Calculated properties

Q: What does r2SCAN+U give for Li5Ni3Mn2O10 (P-1)?
A: The largest atomic moment is 2.60 μB and the magnetisation is 0.07 T.

Q: What does r²SCAN give for Ba4Y2Cu7O15 (Cmmm)?
A: The largest atomic moment is 0.45 μB, the magnetisation is 0.00 T, the size of the spin polarisation at Fermi level is 0.00 % and the lead of parallel spins over the best other order is -37 meV per magnetic atom.

Q: What does r2SCAN+rVV10 give for CrGe7As8Te20 (P1) (remark: the magnetic order is undecided)?
A: The largest atomic moment is 3.60 μB, the magnetisation is 0.05 T and the lead of parallel spins over the best other order is 0.0 meV per magnetic atom.

Q: What does r2SCAN+U give for Lu24Cu7TiO48 (P1) (remark: the magnetic order is undecided)?
A: The largest atomic moment is 0.65 μB, the magnetisation is 0.01 T and the lead of parallel spins over the best other order is 0.0 meV per magnetic atom.

Task: estimate the r²SCAN result for Sc17Ir6MoO36 (P1) (remark: the magnetic order is undecided).
Answer: largest atomic moment 1.60 μB, magnetisation 0.05 T and lead of parallel spins over the best other order 0.0 meV per magnetic atom

Q: What does r²SCAN give for CrNi31 (I4/mmm)?
A: The largest atomic moment is 2.55 μB, the magnetisation is 0.86 T, the size of the spin polarisation at Fermi level is 68 % and the lead of parallel spins over the best other order is 38 meV per magnetic atom.

Q: What does r2SCANh give for double perovskite Ba2MnWO6 (Fm-3m)?
A: The largest atomic moment is 4.23 μB, the magnetisation is 0.00 T and the lead of parallel spins over the best other order is -11 meV per magnetic atom.
When Ba2MnWO6 (Fm-3m) is measured, the ordered moment is 4.5 μB (for Mn, give or take 0.1, at 2 K, by neutron diffraction, on a powder).

Q: What does r2SCAN+rVV10 give for AgNi(CN)4 (Cmcm)?
A: The largest atomic moment is 0.54 μB, the magnetisation is 0.00 T and the lead of parallel spins over the best other order is -4 meV per magnetic atom.

Q: What does r²SCAN give for Ti2PtAl (I4/mmm)?
A: The largest atomic moment is 0.88 μB, the magnetisation is 0.00 T, the size of the spin polarisation at Fermi level is 0.00 % and the lead of parallel spins over the best other order is -34 meV per magnetic atom.

Q: What does r²SCAN give for Bi3RuTa12O36 (P1) (remark: the magnetic order is undecided)?
A: The largest atomic moment is 3.37 μB, the magnetisation is 0.09 T and the lead of parallel spins over the best other order is -1 meV per magnetic atom.

Q: What does r2SCAN+U give for Y2NiF8 (C2/m) (remark: the magnetic order is undecided)?
A: The largest atomic moment is 1.74 μB, the magnetisation is 0.00 T and the lead of parallel spins over the best other order is 0.0 meV per magnetic atom.

Q: What does r²SCAN give for Ba3NiRu2O9 (P63/mmc)?
A: The largest atomic moment is 1.72 μB, the magnetisation is 0.00 T and the lead of parallel spins over the best other order is -27 meV per magnetic atom.

Q: What does r2SCAN+rVV10 give for Ca2DyRuO6 (C2/m) (remark: 4f moments left out)?
A: The largest atomic moment is 1.60 μB, the magnetisation is 0.00 T and the lead of parallel spins over the best other order is -32 meV per magnetic atom.

Q: What does r²SCAN give for MgInCrSe4 (Imma)?
A: The largest atomic moment is 2.95 μB, the magnetisation is 0.00 T and the lead of parallel spins over the best other order is -9 meV per magnetic atom.

Task: estimate the r²SCAN result for CuAlCr4S8 (F-43m).
Answer: largest atomic moment 2.74 μB, magnetisation 0.00 T and lead of parallel spins over the best other order -3 meV per magnetic atom
In the lab, it shows an ordered moment of 2.2 μB (for Cr, 2 K, powder neutron diffraction).

Q: What does r²SCAN give for TaMnIr2 (P4/mmm)?
A: The largest atomic moment is 3.47 μB, the magnetisation is 0.00 T, the size of the spin polarisation at Fermi level is 0.00 % and the lead of parallel spins over the best other order is -66 meV per magnetic atom.

Q: What does r²SCAN give for TcGe63 (P-43m) (remark: the magnetic order is undecided)?
A: The largest atomic moment is 0.73 μB, the magnetisation is 0.01 T and the lead of parallel spins over the best other order is -3 meV per magnetic atom.

Task: estimate the r²SCAN result for Sr3NbO6 (P2_1/c) (remark: the magnetic order is undecided).
Answer: largest atomic moment 0.24 μB, magnetisation 0.08 T, size of the spin polarisation at Fermi level 99 % and lead of parallel spins over the best other order 2 meV per magnetic atom

Q: What does r2SCAN+U give for Ca8La8Co7InNb8O48 (P1)?
A: The largest atomic moment is 2.62 μB, the magnetisation is 0.02 T and the lead of parallel spins over the best other order is -4 meV per magnetic atom.

Q: What does r²SCAN give for GdBiO3 (R-3)?
A: The largest atomic moment is 6.85 μB, the magnetisation is 0.00 T and the lead of parallel spins over the best other order is -3 meV per magnetic atom.

Task: estimate the r²SCAN result for Fe9Co7 (Pm-3m).
Answer: largest atomic moment 3.04 μB, magnetisation 2.45 T, size of the spin polarisation at Fermi level 27 % and lead of parallel spins over the best other order 115 meV per magnetic atom

Task: estimate the r²SCAN result for PrCo4B (P6/mmm) (remark: 4f moments left out; the magnetic order is undecided).
Answer: largest atomic moment 1.93 μB, magnetisation 0.66 T and size of the spin polarisation at Fermi level 31 %
As measured, PrCo4B (P6/mmm) has a saturation moment per atom of 0.85 μB (CeCo4B type, 4.2 K).

Task: estimate the r²SCAN result for Gd3Pt (Pnma) (remark: the magnetic order is undecided).
Answer: largest atomic moment 7.28 μB, magnetisation 2.40 T, size of the spin polarisation at Fermi level 20 % and lead of parallel spins over the best other order 2 meV per magnetic atom

Q: What does r²SCAN give for GdHfN2 (R-3m)?
A: The largest atomic moment is 6.91 μB, the magnetisation is 0.00 T, the size of the spin polarisation at Fermi level is 0.00 % and the lead of parallel spins over the best other order is -5 meV per magnetic atom.

Task: estimate the r²SCAN result for Mo6Co7 (R-3m) (remark: the magnetic order is undecided).
Answer: largest atomic moment 1.91 μB, magnetisation 0.82 T, size of the spin polarisation at Fermi level 14 % and lead of parallel spins over the best other order 3 meV per magnetic atom

Q: What does r2SCAN+U give for Ba8BiCr7F40 (P1) (remark: the magnetic order is undecided)?
A: The largest atomic moment is 2.38 μB, the magnetisation is 0.04 T and the lead of parallel spins over the best other order is -1 meV per magnetic atom.

Q: What does r²SCAN give for VRh18Zn10B8 (P4/mbm) (remark: the magnetic order is undecided)?
A: The largest atomic moment is 0.80 μB, the magnetisation is 0.02 T, the size of the spin polarisation at Fermi level is 15 % and the lead of parallel spins over the best other order is 0.0 meV per magnetic atom.

Q: What does r²SCAN give for CoPd8 (I4/mmm)?
A: The largest atomic moment is 2.36 μB, the magnetisation is 0.42 T, the size of the spin polarisation at Fermi level is 48 % and the lead of parallel spins over the best other order is 63 meV per magnetic atom.

Task: estimate the r²SCAN result for Cs12PdIr3F28 (Immm) (remark: the magnetic order is undecided).
Answer: largest atomic moment 0.52 μB, magnetisation 0.04 T and lead of parallel spins over the best other order 0.0 meV per magnetic atom

Q: What does r²SCAN give for Y2Mn2Co15 (R-3m)?
A: The largest atomic moment is 3.48 μB, the magnetisation is 1.50 T, the size of the spin polarisation at Fermi level is 46 % and the lead of parallel spins over the best other order is 113 meV per magnetic atom.

Q: What does r²SCAN give for Mg8Hg3RuS12 (P1)?
A: The largest atomic moment is 1.22 μB and the magnetisation is 0.04 T.

Q: What does r²SCAN give for Fe6CoGe (P4/mmm)?
A: The largest atomic moment is 2.79 μB, the magnetisation is 2.18 T, the size of the spin polarisation at Fermi level is 43 % and the lead of parallel spins over the best other order is 74 meV per magnetic atom.